Crystal & Space group & Method & Remark & Result & observed \\
\hline
LaB$_2$C$_2$ & I4/mcm, tetragonal & PBEsol, at 300 K with vibrations & - & volume at 300 K with vibrations by PBEsol 11.44 Å³ per atom & LaB2C2 (P4/mbm): volume 11.55 Å³/atom (diffraction) \\
MoSi & P4/nmm & r²SCAN & - & volume 13.9 Å³/atom & - \\
Nb$_{12}$Ge$_3$Sb & Fm-3, cubic & r²SCAN & - & bulk modulus 182 GPa & - \\
ordered Rb$_{0.8}$K$_{1.2}$TlCl$_3$ & C2/m, monoclinic & r²SCAN & - & volume 28.3 Å³/atom & - \\
Co$_2$LiP$_2$ & I4/mmm, tetragonal & r²SCAN & the magnetic order is undecided & largest atomic moment 0.17 μB; magnetisation 0.05 T; size of the spin polarisation at Fermi level 23 %; lead of parallel spins over the best other order 3 meV per magnetic atom & - \\
SnAl$_2$As$_2$ & Pnma, orthorhombic & HSE06+D3 & - & formation energy -0.34 eV/atom & - \\
GaBaSi & P-6m2, hexagonal & r²SCAN & - & magnetic moment 0.00 μB/atom & - \\
InAuTi$_6$ & Fm-3m, cubic & r²SCAN & - & computed band gap 0.00 eV & - \\
TiO2 & P21/c & r²SCAN & - & formation energy -3.31 eV/atom & TiO2 (rutile, P42/mnm): formation enthalpy -945 kJ/mol (298 K) \\
RhNaS$_2$ & R-3m, rhombohedral & r²SCAN & - & density 4.47 g/cm³; energy above competing phases 10 meV/atom; cohesive energy 4.04 eV/atom & - \\
TiLiRbO$_3$ & Cmcm, orthorhombic & HSE06 & - & computed least direct gap 5.21 eV & - \\
CdAgTlSe$_2$ & I-4m2, tetragonal & r2SCAN+rVV10 & - & density 7.63 g/cm³; energy above competing phases 45 meV/atom; cohesive energy 2.88 eV/atom & - \\
BiBF$_6$ & P2$_1$, monoclinic & r2SCAN+rVV10 & - & formation energy -2.87 eV/atom & - \\
RhLi$_3$ & Fm-3m, cubic & r²SCAN & - & formation energy -0.01 eV/atom & - \\
Pm$_2$GeBr$_2$ & R-3m, rhombohedral & r2SCAN with spin-orbit coupling & - & peak power factor with electrons at 600 K for 10 fs 48.4 μW/(cm K²); peak power factor with holes at 600 K for 10 fs 44.0 μW/(cm K²); peak power factor with holes at 600 K for 10 fs along the best axis 66.2 μW/(cm K²); conductivity mass with 10²⁰ holes per cm³ at 600 K 1.37 mₑ & - \\
Hf2Zr2TeSe & P-6m2 & the learned potential PET-MAD, at its own relaxed structure and not DFT's & - & volume in a learned potential, at its own relaxed structure 22.81 Å³ per atom; formation energy in a learned potential, at its own relaxed structures -0.770 eV per atom; energy above rivals in a learned potential, at its own relaxed structures 107 meV per atom & - \\
InGeS & R-3m & r2SCAN+rVV10 & - & magnetic moment 0.00 μB/atom & - \\
Pb$_2$Rh & I4/mmm, tetragonal & PBE & - & formation energy 0.01 eV/atom & - \\
Li3MgPtAu3 & R-3m & r²SCAN & - & magnetic moment 0.00 μB/atom & - \\
Ca2Nb2O7 & P21 & r2SCAN+rVV10 & - & magnetic moment 0.00 μB/atom & - \\
NaPH2Se4 & Fdd2 & r²SCAN & - & electronic permittivity by r2SCAN 5.23 & - \\
InYTe$_3$ & P-3m1, trigonal & optB86b-vdW & - & density 5.42 g/cm³; energy above competing phases 47 meV/atom; states at Fermi level 0.02 per eV per atom & - \\
Ca$_3$BN$_4$ & P4/mmm, tetragonal & r²SCAN & - & formation energy -1.11 eV/atom & - \\
Ir$_7$Mg$_4$Ge$_6$ & Im-3m, cubic & a learned potential, quasi-harmonic to first order, on a structure that the potential relaxed and DFT didn't & - & mean linear thermal expansion at 300 K by a learned potential 9.3 10⁻⁶/K; mean linear thermal expansion from 300 to 1000 K by a learned potential 9.7 10⁻⁶/K; mean Grüneisen parameter at 300 K by a learned potential 1.93; thermal pressure coefficient at 300 K by a learned potential 4.86 MPa/K; thermal expansion along a at 300 K by a learned potential 9.3 10⁻⁶/K; thermal expansion along b at 300 K by a learned potential 9.3 10⁻⁶/K & - \\